Q: What does SevenNet-0 (machine-learned potential) give for Sr4Ti3O10 in I4/mmm?
A: The volume is 13.0 Å³/atom.

Task: estimate the r2SCAN+rVV10 result for SnCa$_{2}$GeF$_{8}$ in P4mm, tetragonal (P = 2 GPa).
Answer: volume 13.1 Å³/atom

As measured, unstrained SnCdCu2Se4 (I-42m) has a volume of 24.26 Å³/atom (diffraction).
Task: estimate the r2SCAN result for stannite SnCdCu$_{2}$Se$_{4}$ (ε$_{biax}$ = -2.4% in the (001) plane).
Answer: volume 24.1 Å³/atom

Experiment gives unstrained CsCl (Pm-3m) a volume of 35.04 Å³/atom (diffraction).
Q: What does revPBE give for α-CsCl in Pm-3m (+1% biaxial strain in the (001) plane)?
A: The volume is 38.4 Å³/atom.

Task: estimate the PBE result for NbHf$_{3}$O$_{8}$ in P$\bar{4}$m2, tetragonal (ε$_{biax}$ = -2% in the (001) plane).
Answer: volume 10.9 Å³/atom

Measurements on GaAs (F-43m) find a volume of 22.59 Å³/atom (diffraction).
Task: estimate the GFN1-xTB (tight binding) result for wurtzite GaAs.
Answer: volume 24.1 Å³/atom

Q: What does PBE+D3(BJ) give for SnVS$_{4}$ in P3m1, trigonal?
A: The volume is 19.9 Å³/atom.

Q: What does r2SCAN give for PtRu$_{9}$ in P$\bar{6}$m2, hexagonal (P = 4.5 GPa)?
A: The volume is 13.5 Å³/atom.

Q: What does PBE give for ScInN$_{2}$ in C2/m, monoclinic?
A: The volume is 12.3 Å³/atom.

Task: estimate the LDA result for ZrHf$_{2}$SSe$_{5}$ in P3m1, trigonal (ε$_{biax}$ = +0.8% in the (0001) plane).
Answer: volume 23.3 Å³/atom

Task: estimate the rev-vdW-DF2 result for CoBiO$_{2}$S in Pmm2, orthorhombic (P = 4.5 GPa).
Answer: volume 13.9 Å³/atom

Measurements on Ga2Pt (Fm-3m) find a volume of 17.21 Å³/atom (diffraction).
Task: estimate the r2SCAN result for fluorite-type Ga$_{2}$Pt.
Answer: volume 17.4 Å³/atom